Crystal  Symmetry  Functional  ΔE_f [eV per atom]  measured
Li2PtGe  F-43m  DFT-r2SCAN  -0.66  -
KHf2Zr4As3Te6  No. 38  DFT-r2SCAN  -1.16  -
ordered Ge0.5Si0.5As  No. 160  r2SCAN+D4  -0.06  -
2H-MoTe2  -  r2SCAN+rVV10  -0.29  MoTe2 (P21/m): formation enthalpy = -84 kJ/mol (powder, 298.15 K, quoted from O'Hare and Hope)